According to DFT-LDA, a 2D form of BiSbSe<sub>3</sub> (-1.2% equibiaxial in-plane strain) has an electron band mass of 0.11 m_e.

At the r2SCAN meta-GGA level, Hf<sub>4</sub>S<sub>7</sub>Se in R3m, #160 shows a mean atomic volume of 23.5 Å³/atom.

At the r²SCAN+D3(BJ) level, AgGaSeTe in R3m, #160 shows a mean atomic volume of 25.3 Å³/atom.

At the r2SCAN meta-GGA level, a 2D form of NbW<sub>2</sub>S<sub>5</sub>Se shows a density of states within about 0.2 eV of the Fermi energy of 0.320 states/eV per atom.

According to DFT (PBEsol), HfWTaC3 in P3m1 has a density of states within about 0.2 eV of the Fermi energy of 0.340 states/eV per atom.

According to PET-OMat-S+D3(BJ) (machine-learned potential), HfSnSSe<sub>3</sub> in P3m1, #156 (at p = 3 GPa) has a lowest zone-center optical phonon frequency (negative if imaginary) of 35.51 cm^-1.

At the DFT (PBE) level, In4AlGaSb6 in P3m1 (-0.8% biaxial strain in the (0001) plane) shows a mean atomic volume of 34.0 Å³/atom.

According to MACE-MPA-0 (machine-learned potential), InGa3P4 in R3m has a formation enthalpy of -0.35 eV per atom.

According to SevenNet-0 (machine-learned potential), Mg<sub>2</sub>GeSiO<sub>6</sub> in R3, #146 (remark: without LO-TO splitting) has a maximum zone-center phonon frequency (no LO-TO splitting) of 725 cm^-1.

At the DFT (PBEsol) level, 4H-SiC in P6<sub>3</sub>mc, #186 (starting from P63mc structure 2) (remark: doubtful: it includes the strain energy of another functional's geometry) shows an E − E(P63mc, form 1) of -0.20 meV/atom.

According to r2SCAN meta-GGA, B1 CdS (+4.5% (001) biaxial strain) has a mean atomic volume of 21.5 Å³/atom. Measurements on unstrained CdS (F-43m) find a volume of 24.81 Å³/atom (diffraction).

At the DFT (PBE) level, ScGaN2 in P3m1 (on the lattice of InGaN2) (remark: without LO-TO splitting) shows a maximum zone-center phonon frequency (no LO-TO splitting) of 566 cm^-1.

At the EAM (force field) level, NiFe in R-3m (-1.6% biaxial strain in the (0001) plane) shows a mean atomic volume of 10.4 Å³/atom. Experiment gives unstrained NiFe (P4/mmm) a volume of 11.49 Å³/atom (diffraction).

At the r²SCAN+D3(BJ) level, H<sub>2</sub>SeO<sub>4</sub> in P2<sub>1</sub>2<sub>1</sub>2<sub>1</sub>, #19 (uniaxially strained by +1% along [010]) shows a mean atomic volume of 10.9 Å³/atom. Experimentally, unstrained H2SeO4 (P212121) has a volume of 11.54 Å³/atom (diffraction).

At the SevenNet-0 (machine-learned potential) level, the calcium indium antimonide Ca<sub>3</sub>In<sub>2</sub>Sb<sub>4</sub> in Pnnm, #58 (remark: without LO-TO splitting) shows a maximum zone-center phonon frequency (no LO-TO splitting) of 146 cm^-1.

According to DFT (PBEsol), L12 Ni3Mn in Pm-3m has a mean atomic volume of 10.8 Å³/atom. When it is measured, the volume is 11.60 Å³/atom (diffraction).

According to DFT (PBEsol), the tantalum vanadium nitride TaVN<sub>2</sub> in P-6m2, #187 (-2.4% (10-10) biaxial strain) has a density of states within about 0.2 eV of the Fermi energy of 0.108 states/eV per atom.

According to SevenNet-0 (machine-learned potential), the lithium vanadium aluminum oxide Li<sub>2</sub>VAlO<sub>4</sub> in P2/m, #10 (remark: without LO-TO splitting) has a maximum zone-center phonon frequency (no LO-TO splitting) of 556 cm^-1.

According to HSEsol, HfGeO<sub>4</sub> in Cmmm, #65 has a computed E<sub>g</sub> of 3.10 eV.

At the PET-OMAD-S (machine-learned potential) level, InB<sub>2</sub>As<sub>3</sub> in P-6m2, #187 (remark: doubtful: it includes the strain energy of another functional's geometry) shows a formation enthalpy of 0.40 eV per atom.

At the LAK level, orthorhombic LaYO<sub>3</sub> (input geometry: Pna21, No. 33) shows a computed E<sub>g</sub> of 5.24 eV.

At the DFT-LDA level, the scandium aluminum nitride Sc<sub>2</sub>AlN<sub>3</sub> in P-3m1, #164 (remark: without LO-TO splitting) shows a maximum zone-center phonon frequency (no LO-TO splitting) of 716 cm^-1.

At the r²SCAN+rVV10 level, the potassium bismuth tin oxide KBiSn<sub>2</sub>O<sub>6</sub> in Amm2, #38 (uniaxially strained by +2% along [010]) shows an electron band mass of 0.32 m_e.

According to PET-OMat-S (machine-learned potential), a sheet of ZrTiS2Se2 (+2% uniaxial strain along a shortest lattice vector, other dimensions held) has a strain energy of 2.991 meV/atom and a σ<sub>2D</sub> (uniaxial, tensile positive) of 1.253 N/m.

According to DFT-LDA, Hf<sub>2</sub>Nb<sub>2</sub>CN<sub>3</sub> in Pm, #6 (+1.5% (001) biaxial strain) has a density of states within about 0.2 eV of the Fermi energy of 0.286 states/eV per atom.

At the DFT-LDA level, intermetallic LaPd<sub>2</sub>In in P6<sub>3</sub>/mmc, #194 (at p = 8 GPa) (remark: doubtful: the average over energy may be far from the value at the Fermi level itself, and can even change the other way) shows a density of states within about 0.2 eV of the Fermi energy of 0.507 states/eV per atom.

According to r2SCAN meta-GGA, vacancy-ordered double perovskite cesium chloroplatinate has a mean atomic volume of 30.5 Å³/atom. As measured, it has a volume of 29.41 Å³/atom (diffraction).

At the PET-OMat-S (machine-learned potential) level, intermetallic MnHg in P4/mmm, #123 (same cell size and shape as PdHg) shows a B<sub>0</sub> of 75 GPa.

At the DFT (PBE) level, a sheet of LiBr shows an electron affinity (EA) of 1.89 eV.

According to DFT (PBEsol), YSc2InN4 in R-3m (-1% biaxial strain in the (10-10) plane) has a mean atomic volume of 12.1 Å³/atom.

At the DFT (PBEsol) level, PdCoSe2 in R-3m (+1.2% biaxial strain in the (0001) plane) shows a density of states within about 0.2 eV of the Fermi energy of 0.900 states/eV per atom, a Fermi-surface average of v<sub>F</sub> of 2.368 10⁵ m/s, a strain energy of 1.754 meV/atom and a mean in-plane stress σ<sub>∥</sub> (positive = tensile) of 1.179 GPa.

According to PET-OMat-S (machine-learned potential), the cobalt silver antimonide Co<sub>3</sub>Ag<sub>3</sub>Sb<sub>2</sub> in P4mm, #99 has a mean atomic volume of 16.7 Å³/atom.